First-principles data

Hg5S4Te [I-4m2], As substituting for S (site 2 of 2), 25% As by r2SCAN -> unit-cell parameter a 4.216 angstrom, c-axis lattice parameter 31.82 angstrom, ⟨dNN⟩ (dopant site, 4-fold coordination) 2.606 angstrom, change in cell volume per atom 1.320 %
LaIrSi3 [I4mm] by PBE -> unit-cell parameter a 4.298 angstrom, c-axis lattice parameter 9.894 angstrom, crystal density 7.547 g/cm3, average nearest-neighbor distance ⟨dNN⟩ 2.549 angstrom, minimum atomic pair distance r_min 2.393 angstrom [measured: a = 4.282, c = 9.839 Å]
CuIn2Al3O8 [P1], gallium dopant on an indium site (Ga_In) (site 2 of 2), 1 out of 4 by PBE -> unit-cell parameter a 3.237 angstrom, b-axis length 5.683 angstrom, c-axis lattice parameter 8.600 angstrom, ⟨dNN⟩ (dopant site, 6-fold coordination) 2.057 angstrom, change in cell volume per atom -2.700 %
B2 ScRu [Pm-3m], hafnium dopant on a scandium site (Hf_Sc), 1 out of 16 by PBEsol -> unit-cell parameter a 3.171 angstrom, ⟨dNN⟩ (dopant site, 8-fold coordination) 2.725 angstrom, change in cell volume per atom 0.206 %
GeSi3C3Sn [P3m1] by PBEsol -> unit-cell parameter a 3.356 angstrom, c-axis lattice parameter 11.43 angstrom
Si4C3Ge [Amm2], arsenic dopant on a germanium site (As_Ge), 1 out of 4 by r2SCAN -> unit-cell parameter a 3.151 angstrom, b-axis length 6.659 angstrom, c-axis lattice parameter 9.462 angstrom, ⟨dNN⟩ (dopant site, 4-fold coordination) 2.263 angstrom, change in cell volume per atom -1.554 %
Li2NbBiO6 [R-3], Ti substituting for Nb, 1 in 4 by PBE -> unit-cell parameter a 5.255 angstrom, c-axis lattice parameter 14.45 angstrom, ⟨dNN⟩ (dopant site, 6-fold coordination) 1.978 angstrom, change in cell volume per atom -0.492 %
Zn6As3BrCl2 [P31m] by PBEsol -> unit-cell parameter a 7.068 angstrom, c-axis lattice parameter 6.631 angstrom, crystal density 4.444 g/cm3, average nearest-neighbor distance ⟨dNN⟩ 2.413 angstrom, minimum atomic pair distance r_min 2.342 angstrom
marcasite ferrous disulfide, cobalt dopant on an iron site (Co_Fe), 1 out of 8 by PBEsol -> unit-cell parameter a 4.383 angstrom, b-axis length 5.338 angstrom, c-axis lattice parameter 3.352 angstrom, ⟨dNN⟩ (dopant site, 6-fold coordination) 2.227 angstrom, change in cell volume per atom 0.674 %
spinel cadmium gallium oxide [Fd-3m] by PBEsol -> unit-cell parameter a 8.637 angstrom [measured: a = 8.601 Å (diffraction)]
6R-tantalum disulphide, phosphorus dopant on a sulfur site (P_S) (site 4 of 4), 1 out of 16 by r2SCAN+rVV10 -> unit-cell parameter a 3.350 angstrom, c-axis lattice parameter 35.66 angstrom, ⟨dNN⟩ (dopant site, 3-fold coordination) 2.454 angstrom, change in cell volume per atom -0.497 %
Sn3Ge2SiN8 [Pm] by r2SCAN -> unit-cell parameter a 8.345 angstrom, b-axis length 3.210 angstrom, c-axis lattice parameter 8.355 angstrom
YRu3B2 [P6/mmm] by r2SCAN -> unit-cell parameter a 5.479 angstrom, c-axis lattice parameter 3.023 angstrom [measured: a = 5.471, c = 3.027 Å (295 K, powder X-ray diffraction)]
NbMoCo6 [P-6m2] by r2SCAN (remark: doubtful: a missing or small moment may come from starting with too little spin, or none) -> unit-cell parameter a 5.084 angstrom, c-axis lattice parameter 4.076 angstrom
La3Al11 [C2/m], yttrium dopant on a lanthanum site (Y_La) (site 2 of 2), 1 out of 6 by PBEsol -> unit-cell parameter a 13.69 angstrom, b-axis length 10.03 angstrom, c-axis lattice parameter 4.373 angstrom, ⟨dNN⟩ (dopant site, 16-fold coordination) 3.307 angstrom, change in cell volume per atom -1.208 %
GeSiN2O [Cm] by LDA -> unit-cell parameter a 5.608 angstrom, b-axis length 9.059 angstrom, c-axis lattice parameter 4.967 angstrom
Ni3Sn2Sb2 [C2/m] by PBE -> unit-cell parameter a 12.33 angstrom, b-axis length 4.095 angstrom, c-axis lattice parameter 5.304 angstrom, crystal density 8.351 g/cm3, average nearest-neighbor distance ⟨dNN⟩ 2.595 angstrom, β angle of the conventional unit cell 102.6 degrees
PdPtTe2S2, sheet by PBEsol -> unit-cell parameter a 5.589 angstrom, b-axis length 5.737 angstrom, average nearest-neighbor distance ⟨dNN⟩ 2.353 angstrom, thickness between the outermost atoms 2.173 angstrom, Te–neighbour distance averaged over the 3 closest atoms 2.627 angstrom
ordered Si0.5Ge0.5 [P6_3/mmc] by PBEsol -> unit-cell parameter a 3.925 angstrom, c-axis lattice parameter 12.83 angstrom, crystal density 3.908 g/cm3, average nearest-neighbor distance ⟨dNN⟩ 2.373 angstrom, shortest distance between non-H atoms 2.343 angstrom
Zr2Co21B6 [Fm-3m] by PBE -> unit-cell parameter a 10.56 angstrom [measured: a = 10.582 Å (Cr23C6 type (tau))]
BaReO3 [Pm-3m] by r2SCAN -> unit-cell parameter a 4.033 angstrom
chalcopyrite silver gallium disulfide by PBEsol -> unit-cell parameter a 5.650 angstrom, c-axis lattice parameter 10.49 angstrom, crystal density 4.795 g/cm3, average nearest-neighbor distance ⟨dNN⟩ 2.341 angstrom, S–neighbour distance averaged over the 4 closest atoms 2.394 angstrom [measured: a = 5.763, c = 10.313 Å (chalcopyrite, single crystal, 298 K, single-crystal x-ray diffraction), density = 4.72 g/cm³ (chalcopyrite, X-ray)]
ordered Ti0.5Hf0.5O2 [F-43m], silver dopant on a hafnium site (Ag_Hf), 1 out of 4 by PBEsol -> unit-cell parameter a 8.663 angstrom, ⟨dNN⟩ (dopant site, 4-fold coordination) 1.980 angstrom, change in cell volume per atom 0.715 %
TiTa4VC4 [C2/m], molybdenum dopant on a tantalum site (Mo_Ta) (site 1 of 2), dopant: Mo, 25% by PBEsol -> unit-cell parameter a 14.51 angstrom, b-axis length 3.066 angstrom, c-axis lattice parameter 5.312 angstrom, ⟨dNN⟩ (dopant site, 3-fold coordination) 2.086 angstrom, change in cell volume per atom -1.917 %